Computed values

WMoSe4 (space group P-6m2) (+1% biaxial strain in the (0001) plane) was studied in PBE+D3(BJ), where its calculated minimum direct band gap equals 1.231 eV. Experimentally, unstrained WMoSe4 (alloy, P63/mmc) has a smallest direct gap of 1.6 eV (80 K, reflectance). CaSrHf2O6 (space group P4/mmm) was studied in PBEsol, where its calculated minimum direct band gap equals 3.958 eV. Within rev-vdW-DF2, monoclinic ordered GeS₀.₂₅Se₀.₇₅ (space group #6) (under uniaxial strain of +0.5% in the [001] direction) is found to have a calculated minimum direct band gap of 0.968 eV. monoclinic Cu₄SiCO₆ (space group #5) (pressure: 8 GPa) was studied in HSEsol, where its calculated minimum direct band gap equals 3.043 eV. K2TaSbO6 (space group P4/mmm) (at 10 GPa) was studied in optB86b-vdW, where its calculated minimum direct band gap equals 1.829 eV. Within LDA, Cs6OBr4 (space group R-3c) is found to have a calculated minimum direct band gap of 1.886 eV. Within r²SCAN+D3(BJ)-ATM, monoclinic MgNaBO₃ (space group #15) is found to have a calculated minimum direct band gap of 4.689 eV. Within TPSS, tetragonal AlLaO₃ (space group #140) is found to have a calculated minimum direct band gap of 3.666 eV. As measured, AlLaO3 (R-3c) has a band gap of 5.6 eV (single crystal, optical measurement). Within HSE06, cubic Ga₂CdS₄ (space group #227) (in the unit cell of CdIn₂S₄) is found to have a calculated minimum direct band gap of 1.751 eV. When unstrained Ga2CdS4 (thiogallate, I-4) is measured, the smallest direct gap is 3.25 eV (300 K, forbidden transition, optical). Within PBE0@PBE, Mg2ZnO3 (space group C2/m) (-3% biaxial strain in the (001) plane) is found to have a calculated minimum direct band gap of 5.858 eV. WZ InAs was studied in r²SCAN+D3(BJ), where its calculated minimum direct band gap equals 0.210 eV. As measured, InAs (wurtzite, P63mc) has a band gap of 0.44 eV (nanostructure, 300 K, polarized photocurrent spectroscopy). Within LAK, trigonal Ga₂InBiO₆ (space group #164) is found to have a calculated minimum direct band gap of 2.474 eV.